DFT results

Formula  Space group  System  Theory  Remark  Result  observed
TbNaS2  R-3m  -  r2SCAN  4f levels left out  theoretical band gap 2.6 eV  -
Zn3SeS2  Imm2  -  the study of doping limits (r²SCAN, against HSE06's band edges)  -  p-type doping limit above the valence-band top -0.39 eV; n-type doping limit below the conduction-band bottom 0.03 eV  -
W7S30  P1  -  HSE06+D3  -  volume 22 Å³ per atom  -
PdCo3Fe6  P4/mmm  -  r2SCAN  -  theoretical band gap 0.0 eV  -
Ti2Sc2KB6O2  P-3m1  -  r2SCAN  -  density 3.96 g/cm³; energy above competing phases 98 meV/atom; cohesive energy 6.26 eV/atom; states at Fermi level 0.30 per eV per atom  -
UMnO4  Cmmm  rich: O  r2SCAN  -  surface energy of the lowest termination of the easiest face at the O-rich limit 0.57 J/m²  -
Ti3C  R-3m  (01-15)-oriented surface  PBEsol  -  surface energy 2.4 J/m²  -
Cu2SiSe3  P21/c  interstitial H  the study of a defect (r²SCAN+rVV10, against HSE06's band edges)  -  formation energy of interstitial H⁺ at the valence-band top 0.93 eV; defect's formation energy in mid-gap, under the growth that favours it 1.34 eV  -
CuIr2B  Cmcm  (061)-oriented surface  r2SCAN  -  surface energy 2.2 J/m²  -
β-Zn2BaAs2  -  -  r²SCAN+rVV10  -  net moment 0.0 μB per atom  -
Be2GaSi2N5  C2221  (111) surface  r2SCAN  may be polar  surface energy 2.8 J/m²  -
VAg3Te4  P-43m  H interstitial defect (H_{i})  r²SCAN+rVV10, against HSE06's band edges  -  defect's acceptor level, above the valence-band top 0.46 eV; defect's deepest level, from the nearer band edge 0.46 eV; formation energy of interstitial H⁺ at the valence-band top 1.65 eV  -
ZnTe  Pa-3  -  r²SCAN+rVV10  -  volume 26 Å³ per atom  ZnTe (F-43m): volume = 28.22 Å³/atom (diffraction)
SnMgAgKO4  P2_1/c  -  HSEsol  -  energy of formation -1.7 eV per atom  -
MgLa2O4  P4/nmm  ion: O, by: vacancy, directions: 1  a learned potential (on structures that it relaxed and DFT didn't)  -  migration barrier for O by vacancies along the easiest path, by a learned potential 0.67 eV  -
HgNa4Te2  P4/mmm  -  r²SCAN+rVV10  -  density 4.47 g/cm³; energy above competing phases 49 meV/atom; cohesive energy 2.37 eV/atom  -
Co3NaGeO8  R-3m  element: O, hole: whole  r²SCAN, with a whole hole  -  cross-section at the first peak of the O K edge with a whole hole 1.400 Mb  -
Mg2GeSiP4  I-4  -  HSE06  -  theoretical least direct gap 2.07 eV; theoretical band gap with spin-orbit coupling 2.06 eV  -
Na2SnP2O8  P-3  -  r2SCAN  -  bulk modulus 64 GPa  -
Hf12CsSb6P6Te3  P31m  -  r²SCAN+rVV10  -  volume 25 Å³ per atom  -
Ti4AlO2  P63/mmc  (10-10) surface  r2SCAN  -  work function 3.6 eV  -
NbInO4  P2/c  -  r2SCAN  -  net moment 0.0 μB per atom  -
Zr2N2Te  P-3m1  -  r²SCAN+rVV10  -  bulk modulus 144 GPa  -
TaBiCaSrO6  P2_1  (010)-oriented surface  r2SCAN  -  surface energy 0.8 J/m²  -